Calculated properties

With HSE06, we obtain for a Ti atom occupying an Y lattice site in double perovskite Ba2YSbO6 (1 of 4 replaced) a theoretical widest gap near the Fermi level of 2.800 eV, a theoretical gap between filled and empty levels of 2.800 eV, a net spin moment of the cell of 1 μB and a largest spin moment on one atom of 0.806 μB.
With HSE06, we obtain for a neutral Sb monovacancy (site 6 of 6) in InAl5Sb6 [#6] (supercell of 48 atoms) a theoretical widest gap near the Fermi level of 0.404 eV, a theoretical gap between filled and empty levels of 0.404 eV, a net spin moment of the cell of 1 μB and a largest spin moment on one atom of 0.138 μB.
With optB88-vdW, we obtain for a neutral O vacancy (site 1 of 3) in PdTe2O5 [C2/c] (32-atom cell) a theoretical widest gap near the Fermi level of 0.880 eV and a theoretical gap between filled and empty levels of 0.880 eV.
With r2SCAN+D3(BJ), we obtain for neutral antisite Sn on the Cd sublattice in ilmenite cadmium metastannate [#148] (supercell of 40 atoms) a theoretical widest gap near the Fermi level of 1.281 eV and a theoretical gap between filled and empty levels of 0.912 eV. Experiment gives undoped CdSnO3 (ilmenite, R-3) a band gap of 3.07 eV.
Calculations on Sc substituting for Ni in NiO [R-3m] (1 in 14) with mBEEF (remark: doubtful: the moment doesn't fit the electron count, so bands are partly filled on this k-mesh) yield a theoretical widest gap near the Fermi level of 2.299 eV and a theoretical gap between filled and empty levels of 0.000 eV. In the lab, undoped NiO (R-3m) shows a band gap of 4.0 eV (powder, O K-edge x-ray emission and absorption).
With HSE12s, we obtain for CaAl2O4 (calcium monoaluminate) [#11] a theoretical widest gap near the Fermi level of 7.267 eV and a theoretical gap between filled and empty levels of 7.267 eV.
Calculations on β-B3Si with B1WC yield a theoretical widest gap near the Fermi level of 2.255 eV and a theoretical gap between filled and empty levels of 2.255 eV. Experiment gives it a band gap of 2.0 eV (diffuse reflectance).
Calculations on a Cu atom occupying a Cd lattice site (site 4 of 4) in Cd4HgSeTe4 [#1] (1 of 12 replaced) with HSE06 yield a theoretical widest gap near the Fermi level of 0.845 eV and a theoretical gap between filled and empty levels of 0.000 eV.